Simulation summary

A-site-ordered spinel Cr4InCuS8
functional: r²SCAN
max. atomic moment: 2.70 Bohr magnetons
magnetisation μ_0M: 0.00 T
energy gain of the FM state over the most stable alternative spin configuration: -3 meV per magnetic atom
experiment: ordered moment = 2.54 μB (A-site ordered spinel (breathing pyrochlore), for Cr, 2 K, powder neutron diffraction)

NiMnMoO6 (space group P312)
functional: r²SCAN+U
max. atomic moment: 2.53 Bohr magnetons
magnetisation μ_0M: 0.13 T
energy gain of the FM state over the most stable alternative spin configuration: -34.5 meV per magnetic atom

ZnNiC2N2 (space group #160)
functional: r²SCAN
remark: the magnetic order is undecided
max. atomic moment: 0.77 Bohr magnetons
magnetisation μ_0M: 0.17 T
Fermi-level spin polarization magnitude: 17 %
energy gain of the FM state over the most stable alternative spin configuration: 0.0 meV per magnetic atom

CrCoAgF6 (space group #7)
functional: r²SCAN+U
max. atomic moment: 2.65 Bohr magnetons
magnetisation μ_0M: 0.60 T
energy gain of the FM state over the most stable alternative spin configuration: 2 meV per magnetic atom

Ca2FeN2 (space group C2/m)
functional: GGA-PBE
max. atomic moment: 2.08 Bohr magnetons
magnetisation μ_0M: 0.00 T
energy gain of the FM state over the most stable alternative spin configuration: -88 meV per magnetic atom

WCrN2 (space group #63)
functional: r²SCAN
max. atomic moment: 2.85 Bohr magnetons
magnetisation μ_0M: 0.00 T
Fermi-level spin polarization magnitude: 0.0 %
energy gain of the FM state over the most stable alternative spin configuration: -336 meV per magnetic atom

CoReO4 (space group C2/m)
functional: r²SCAN+U+rVV10
max. atomic moment: 2.55 Bohr magnetons
magnetisation μ_0M: 0.00 T
energy gain of the FM state over the most stable alternative spin configuration: -33 meV per magnetic atom

GaFeMgTe4 (space group #6)
functional: r²SCAN
max. atomic moment: 3.48 Bohr magnetons
magnetisation μ_0M: 0.00 T
energy gain of the FM state over the most stable alternative spin configuration: -210 meV per magnetic atom

wurtzite manganese monoxide (space group #186)
functional: PBE+U
max. atomic moment: 4.05 Bohr magnetons
magnetisation μ_0M: 0.00 T
energy gain of the FM state over the most stable alternative spin configuration: -114 meV per magnetic atom
experiment: MnO (rocksalt with rhombohedral distortion below the Neel temperature, Fm-3m): ordered moment = 4.892 μB (for Mn)

VMnLi2O4 (space group #10)
functional: r²SCAN+U
remark: the magnetic order is undecided
max. atomic moment: 4.03 Bohr magnetons
magnetisation μ_0M: 0.94 T
energy gain of the FM state over the most stable alternative spin configuration: 1 meV per magnetic atom

V2CrLiO4 (space group #15)
functional: r²SCAN+U
remark: the magnetic order is undecided
max. atomic moment: 2.41 Bohr magnetons
magnetisation μ_0M: 0.00 T
energy gain of the FM state over the most stable alternative spin configuration: -229 meV per magnetic atom

Mn3Zr3C (space group #227)
functional: r²SCAN
max. atomic moment: 3.59 Bohr magnetons
magnetisation μ_0M: 0.24 T
Fermi-level spin polarization magnitude: 27 %

UAsTe (space group #139)
functional: GGA-PBE
max. atomic moment: 2.02 Bohr magnetons
magnetisation μ_0M: 0.00 T
Fermi-level spin polarization magnitude: 0.0 %
energy gain of the FM state over the most stable alternative spin configuration: -8 meV per magnetic atom
experiment: ordered moment = 1.29 μB (for U, neutron diffraction), saturation moment per atom = 0.43 μB (magnetization)

MnNaF4 (space group #15)
functional: r²SCAN+U
max. atomic moment: 3.23 Bohr magnetons
magnetisation μ_0M: 0.00 T
energy gain of the FM state over the most stable alternative spin configuration: -3 meV per magnetic atom
experiment: MnNaF4 (phase not stated): ordered moment = 3.52 μB (for Mn, 4 K, neutron powder diffraction)

MoWBr6 (space group #162)
functional: r²SCAN+U+rVV10
max. atomic moment: 2.23 Bohr magnetons
magnetisation μ_0M: 0.00 T
energy gain of the FM state over the most stable alternative spin configuration: -167 meV per magnetic atom

ReTiF8 (space group #65)
functional: HSE06
max. atomic moment: 1.38 Bohr magnetons
magnetisation μ_0M: 0.00 T

Fe3Nb2Zr2 (space group #191)
functional: r²SCAN
max. atomic moment: 2.43 Bohr magnetons
magnetisation μ_0M: 0.52 T
Fermi-level spin polarization magnitude: 11 %
energy gain of the FM state over the most stable alternative spin configuration: 8 meV per magnetic atom

Ir2Al2Ca3O12 (space group #1)
functional: r²SCAN+rVV10
max. atomic moment: 1.00 Bohr magnetons
magnetisation μ_0M: 0.00 T
energy gain of the FM state over the most stable alternative spin configuration: -110 meV per magnetic atom

FeMn8Ge (space group #4)
functional: r²SCAN
max. atomic moment: 3.72 Bohr magnetons
magnetisation μ_0M: 0.73 T
Fermi-level spin polarization magnitude: 15 %
energy gain of the FM state over the most stable alternative spin configuration: -173 meV per magnetic atom

NiPrBaO4 (space group #65)
functional: r²SCAN
remark: 4f moments left out
max. atomic moment: 1.39 Bohr magnetons
magnetisation μ_0M: 0.00 T
energy gain of the FM state over the most stable alternative spin configuration: -59 meV per magnetic atom

rock salt europium(II) telluride (space group #225)
functional: r²SCAN+D3
max. atomic moment: 6.89 Bohr magnetons
magnetisation μ_0M: 1.18 T
Fermi-level spin polarization magnitude: 100 %
energy gain of the FM state over the most stable alternative spin configuration: 10 meV per magnetic atom
experiment: ordered moment = 6.94 μB (NaCl type, for Eu, extrapolated to 0 K)

CrCsCl2F (space group #9)
functional: r²SCAN+U+rVV10
max. atomic moment: 3.09 Bohr magnetons
magnetisation μ_0M: 0.00 T
energy gain of the FM state over the most stable alternative spin configuration: -9 meV per magnetic atom

VFe2AgO6 (space group #5)
functional: GGA-PBE
max. atomic moment: 3.20 Bohr magnetons
magnetisation μ_0M: 0.00 T
energy gain of the FM state over the most stable alternative spin configuration: -478 meV per magnetic atom

TiNiH (space group Pmma)
functional: r²SCAN
max. atomic moment: 0.37 Bohr magnetons
magnetisation μ_0M: 0.37 T
Fermi-level spin polarization magnitude: 28 %
energy gain of the FM state over the most stable alternative spin configuration: 20 meV per magnetic atom